Computed values

formula & symmetry & system & method & remark & result & experiment \\
\hline
rock-salt indium nitride & - & - & LAK & - & mean atomic volume 13 Å³ per atom & InN (P63mc): volume = 15.39 Å³/atom (diffraction) \\
AlInO$_{3}$ & R3c, #161 & under biaxial strain of +1.6% in the (0001) plane & PBEsol & doubtful & hole effective mass m$_{h}$* harmonically averaged over directions 3.972 m0 & - \\
Cd3Pb2Se4Te & Cm & - & PET-OMat-S (machine-learned potential) & without LO-TO splitting & highest Γ-point phonon frequency 171 1/cm & - \\
lithium iodide (LiI) & P6$_{3}$mc, #186 & - & HSE03 & - & calculated electronic band gap 5.3 eV & LiI (P63mc): optical gap = 6.12 eV (film, exciton spectrum) \\
InScN$_{2}$ & P$\bar{4}$m2, #115 & under biaxial strain of +0.5% in the (001) plane & SevenNet-l3i5+D3(BJ) (machine-learned potential) & - & mean atomic volume 15 Å³ per atom & - \\
SrCaVO$_{4}$ & I4mm, #107 & - & PET-OMat-S (machine-learned potential) & - & mean atomic volume 13 Å³ per atom & - \\
SnGeO4 & Pmn21 & +2% uniaxial strain along [100] & mBJ & - & electron effective mass m* 0.26 m0 & - \\
silica (SiO$_{2}$) & Ima2, #46 & shear strain of +3% between the [001] and [100] directions & LDA & - & calculated electronic band gap 6.4 eV & unstrained SiO2 (amorphous, fused silica): band gap = 9.0 eV (298 K) \\
MgO & Fm-3m & - & r2SCAN & - & melting point 3151 K & melting point = 2800 °C (approximate) \\
Ga$_{3}$SbTe$_{6}$ & - & nanosheet & PBEsol & doubtful & ionization potential (IP) 4.7 eV & - \\
In$_{4}$Al$_{2}$NSb$_{5}$ & P3m1, #156 & - & SevenNet-0 (machine-learned potential) & without LO-TO splitting & highest Γ-point phonon frequency 514 1/cm & - \\
TiTa$_{2}$NbO$_{8}$ & Immm, #71 & under uniaxial strain of +3% in the [100] direction & r2SCAN & - & average DOS within approximately ±0.4 eV of the Fermi level 0.595 states/eV per atom; strain-induced change in total energy 6.126 meV per atom; σ (uniaxial, tension positive) 5.585 GPa & - \\
BaSrHfTiO$_{6}$ & Pmmm, #47 & under uniaxial strain of -3% in the [001] direction & PBEsol & - & lattice constant a 4.077 Å; unit cell dimension b 5.744 Å; length of lattice vector c 5.520 Å; mass density 7.030 g/cm^3; mean distance to the closest neighbouring atom 2.131 Å; min. O–1NN distance 1.934 Å & - \\
NaLiS & P6$_{3}$/mmc, #194 & - & GW (G0W0 from PBE) & - & calculated electronic band gap 4.8 eV & - \\
Ti$_{3}$Co$_{3}$Ge$_{2}$Si & P$\bar{6}$, #174 & under biaxial strain of -1% in the (0001) plane & SevenNet-0 (machine-learned potential) & - & strain-induced change in total energy 1.390 meV per atom; mean in-plane normal stress in the tension-positive convention -1.687 GPa & - \\
Zr$_{2}$GeSi$_{3}$ & C2/m, #12 & - & PBE & - & calculated electronic band gap 0.0 eV & - \\